DFT results

crystal & symmetry & case & theory & remark & result & experimental value \\
\hline
Hf3Pt3In2Sb & Imm2 & - & DFT (r2SCAN) & - & net magnetization 0.00 μB/atom & - \\
W3Mo3Ge2Si10 & Cmmm & interstitial hydrogen atom & DFT (r2SCAN) & in a cell of 36 atoms & H binding energy (one added atom) -1.38 eV; change in cell volume induced by one extra hydrogen atom 3.1 Å3 & - \\
Ag3Nb4O12 & P-1 & - & DFT (r2SCAN) & - & calculated lowest direct bandgap 0.41 eV & - \\
CuIrO2 & P63/mmc & - & r2SCAN+U & - & G-modulus 41 GPa; modulus of elasticity 115 GPa & - \\
ZrCuGe & I4/mmm & - & DFT (r2SCAN) & - & K0 141 GPa & - \\
CaY2Sb3 & Immm & - & DFT (r2SCAN) & - & G-modulus 23 GPa; modulus of elasticity 60 GPa & - \\
Th2MoO5 & I4/m & - & DFT (r2SCAN) & - & K0 195 GPa & - \\
ZnGaSnAs3 & Imm2 & - & r2SCAN+rVV10 & - & calculated density 5.47 g/cm3; energy relative to competing phases 41 meV/atom; cohesive energy of the solid 3.17 eV/atom & - \\
Mg3Pt & Pm-3m & (221) slab & DFT (r2SCAN) & - & surface energy 0.87 J m-2 & - \\
AgAl15O24 & R3 & - & DFT (r2SCAN) & - & E_f -3.06 eV/atom & - \\
Pr2TiN3 & C2/c & - & DFT (r2SCAN) & - & calculated density 6.59 g/cm3; energy relative to competing phases 56 meV/atom; total DOS at the Fermi energy 0.32 per eV per atom & - \\
Zr5CN4 & I4/m & isolated Cu impurity & DFT (r2SCAN) & - & solution enthalpy ΔH_sol of copper 1.83 eV; E_sol(Cu) at the solubility limit 1.83 eV; Cu impurity relaxation volume Ω_rel -1.1 Å3; heat of solution at saturation minus that from the element 0.00 eV & - \\
Nb2VC3 & P4/nmm & - & DFT (PBEsol) & - & V/N 10.4 Å³ per atom & - \\
NaPb3SnV3O12 & P-3 & - & hybrid DFT (HSE06) & - & net magnetization 0.00 μB/atom & - \\
Hf10Ta6C15 & Im-3m & - & DFT (PBEsol) & - & G-modulus 195 GPa; modulus of elasticity 473 GPa & - \\
Li2TlCa4InO8 & Cmmm & - & r2SCAN+rVV10 & - & E_f -2.44 eV/atom & - \\
Cu6SnO8 & Fm-3m & (111) slab & r2SCAN+U & may be polar & surface energy 0.99 J m-2 & - \\
MgPt3 & I4/mmm & - & r2SCAN+rVV10 & - & E_f -0.58 eV/atom & MgPt3 (Pm-3m): formation enthalpy = -178 kJ/mol (powder, 298 K, solution calorimetry in tin) \\
CdS & Cmmm & - & DFT (r2SCAN) & - & net magnetization 0.00 μB/atom & - \\
RaLa2O4 & Pnma & - & DFT (r2SCAN) & - & G-modulus 42 GPa; modulus of elasticity 110 GPa & - \\
Cu16CdGa15Se16S15At & P1 & - & r2SCANh & - & calculated band-gap energy 1.52 eV & - \\
AgUVO6 & P21/c & - & DFT (r2SCAN) & - & net magnetization 0.00 μB/atom & - \\
KBaPtBi & Ama2 & - & hybrid DFT (HSE06) & - & calculated band-gap energy 0.81 eV & - \\
NaLiCu2Si4O12 & C2/m & - & r2SCAN+U, for its lowest face & - & γs 0.15 J m-2; ionization potential of the surface 5.93 eV & - \\